Simulation summary

Crystal	Symmetry	System	Method	Remark	Result	experiment
TbInF4	Cm	-	DFT-r2SCAN	-	energy of formation -3.52 eV/atom	-
Si₃BC₃N	R3m	-	DFT-PBEsol	-	bulk modulus 186 GPa	-
NbSe₄	P4/mcc	-	DFT-r2SCAN	-	root-mean-square Fermi velocity 5.50 10⁵ m/s; plasma frequency along a 2.26 eV; plasma frequency along b 2.26 eV; plasma frequency along c 3.80 eV	-
Cd₂SrSb₂	Pnma	-	DFT-r2SCAN	-	net moment 0.00 μB/atom	-
V5Ga2C3	R-3m	(10-11) surface	DFT-r2SCAN	-	surface energy 2.32 J/m2	-
AgBa₂AsTe	P6₃/mmc	-	DFT-HSE06	-	calculated band gap 1.17 eV	-
BeLiSb	P6₃mc	-	r2SCAN+rVV10	-	energy of formation -0.33 eV/atom	-
InZn₂PS₂	Pca2₁	-	r2SCAN+rVV10	-	density 4.42 g/cm³; energy above competing phases 37 meV/atom; cohesive energy 3.35 eV/atom	-
ZnAl2As2Te	Pmn21	-	DFT-r2SCAN	-	density 4.46 g/cm³; energy above competing phases 29 meV/atom; cohesive energy 3.36 eV/atom	-
Mo₂O	C2/m	-	DFT-r2SCAN	-	energy of formation -0.54 eV/atom	-
TiPb₂O₄	P4₂/mbc	-	DFT-r2SCAN	-	energy of formation -2.15 eV/atom	-
Al₁₇Sc₃N₁₇	P3m1	-	DFT-r2SCAN	-	bulk modulus 178 GPa	-
Bi2GeTe4	R-3m	-	DFT-r2SCAN	-	electronic permittivity 29.39	-
SiB₂S₃	R-3m	-	DFT-r2SCAN	the magnetic order is undecided	largest atomic moment 0.04 μB; magnetisation 0.02 T; size of the spin polarisation at Fermi level 41 %; lead of parallel spins over the best other order 0.0 meV per magnetic atom	-
La3SbO3	Fmmm	gap: HSE06, wavelength: 193, period: 100, width: 30, height: 150	Meep, on r2SCAN with the gap of HSE06	-	wire-grid extinction ratio at 193 nm 30.1 dB; wire-grid transmittance at 193 nm 29 %	-
SiS2	P-4m2	bands: hse06, direction: fastest, kelvin: 300, field: 100, length: 50	ensemble Monte Carlo (on r2SCAN's valleys corrected by HSE06)	-	maximum drift velocity of electrons 1.70 10⁷ cm/s; field at which electrons reach 90% of their maximum velocity 150 kV/cm; fall of the electrons' velocity between the field of its maximum and twice that field 13 %; drift velocity of electrons at 100 kV/cm 1.27 10⁷ cm/s; mean energy of electrons at 100 kV/cm 0.071 eV; mean velocity of electrons over their first 50 nm at 100 kV/cm 1.20 10⁷ cm/s	-
ZnCuTi₂	Fm-3m	-	DFT-r2SCAN	-	largest atomic moment 0.61 μB; magnetisation 0.33 T; size of the spin polarisation at Fermi level 15 %	-
Rb2(SeH)I	R3m	-	r2SCAN+rVV10	-	density 3.45 g/cm³; energy above competing phases 10 meV/atom; cohesive energy 2.81 eV/atom	-
Hg2PoF5	P41212	-	r2SCAN, from the optical spectrum	-	plasma energy of the free electrons 3.25 eV	-
SnNiTh	P6₃mc	-	DFT-r2SCAN	-	volume 23.3 Å³/atom	SnNiTh (F-43m): volume = 23.35 Å³/atom (diffraction)
ordered In₀.₅Al₀.₅As	R3m	-	r2SCAN+rVV10	-	shear modulus 35 GPa; Young's modulus 90 GPa	-
Fe2TiO5	Cmc21	-	r2SCAN+U	-	bulk modulus 190 GPa	-
ScTaO4	C2/m	-	r2SCAN0	-	static permittivity 14.7	-
AlRu₄TaTiSi	R3m	temperature: 300	Boltzmann equation in r2SCAN	-	mean width of the phonons, as a share of their frequency, at 300 K by the Boltzmann equation in r2SCAN 0.34 %; share of the lattice thermal conductivity that is tunnelling between modes at 300 K by the Boltzmann equation in r2SCAN 0.74 %	-
ordered Ga₀.₂₅Al₀.₇₅	R-3m	-	DFT-r2SCAN	-	calculated band gap 0.00 eV	-
ordered CuIn₀.₅Ga₀.₅O₂	P-3m1	-	r2SCAN+rVV10	-	net moment 0.00 μB/atom	-
Ga₂Te₅	I4/m	temperature: 300	r2SCAN+rVV10	-	lattice thermal conductivity in its best direction at 300 K by the Boltzmann equation in r2SCAN 4.23 W/(m K); mean lattice thermal conductivity with one isotope of each element at 300 K by the Boltzmann equation in r2SCAN 3.16 W/(m K); share of the heat-carrying phonons' scattering that is by four-phonon collisions at 300 K by the Boltzmann equation in r2SCAN 7.4 %; free path beyond which half of the heat is carried at 300 K by the Boltzmann equation in r2SCAN 55.1 nm; lattice thermal conductivity along a at 300 K by the Boltzmann equation in r2SCAN 2.54 W/(m K); lattice thermal conductivity along b at 300 K by the Boltzmann equation in r2SCAN 2.54 W/(m K)	-
CaMnSiS4	Ama2	-	DFT-r2SCAN	-	density 2.73 g/cm³; energy above competing phases 19 meV/atom; cohesive energy 4.47 eV/atom	-
Hf₃Ge	P4₂/n	gap: HSE06	r2SCAN, with independent particles	-	thickness for an optical density of 3 at 193 nm 51 nm; film's refractive index n at 193 nm 2.12; film's extinction coefficient k at 193 nm 2.05	-
Fe8Co7Ni	Pm-3m	-	DFT-r2SCAN	-	bulk modulus 198 GPa	-
Cu4Al7TiS16	R-3m	-	DFT-r2SCAN	-	net moment 0.00 μB/atom	-
PdRhMg₄	F-43m	-	DFT-r2SCAN	-	phonon-limited resistivity at 300 K along the best direction in r2SCAN, with any correction for spin-orbit coupling 15.83 μΩ cm	-